First-principles data

Q: What does PBEsol give for HfZr3S8 [P-43m] (remark: doubtful)?
A: The m_h* (harmonic average over directions) is 0.661 mₑ.

Q: What does HSE06@PBE give for In2GaAlS5O [Cm] (-3.6% uniaxial strain along [010], other dimensions held)?
A: The calculated E_g^dir is 1.338 eV.

Q: What does PBEsol give for PbCaHf2O6 [P4/mmm] (at 1.5 GPa)?
A: The CBM effective mass is 0.62 mₑ.

Task: estimate the PBE result for AsMnO3 [I4mm] (with the lattice vectors of SbMnO3).
Answer: DOS within ~0.4 eV of E_F 0.193 states/eV per atom, spin polarization around the Fermi energy 66.60 % and maximum atom-resolved spin moment 4.387 μB

Task: estimate the PBE+D3(BJ) result for InGaTe2 [P-6m2].
Answer: C33 32.94 GPa, C44 10.89 GPa and polycrystalline Poisson's ratio ν (Hill average) 0.248

Task: estimate the rev-vdW-DF2 result for a sheet of WS2.
Answer: IP 5.85 eV

Task: estimate the MACE-MPA-0 (machine-learned potential) result for Au5Cu3Sn8 [C2/m] (-1.5% biaxial strain in the (001) plane).
Answer: average volume per atom 21.9 Å³ per atom

Q: What does PBE0@PBE give for YTaO4 [Pmn21]?
A: The calculated E_g^dir is 6.960 eV.
As measured, YTaO4 (C2/c) has a band gap of 5.0 eV (transmittance).

Q: What does PBEsol give for Pb3SeTe2 [P-3m1] (remark: doubtful: it includes the strain energy of another functional's geometry)?
A: The formation energy from the elements is -0.40 eV atom⁻¹.

Q: What does LDA give for Li6CuZn [P-6m2]?
A: The average volume per atom is 14.3 Å³ per atom.

Task: estimate the PBE result for PbHfO3 [R3m] (+2% biaxial strain in the (0001) plane).
Answer: strain-induced change in total energy 9.394 meV per atom and average in-plane stress (tensile positive) 5.278 GPa

Task: estimate the PBE+D3 result for an ultrathin sheet of As4S3Se3 (biaxial strain ε_∥ = +2%) (remark: doubtful).
Answer: IP 5.33 eV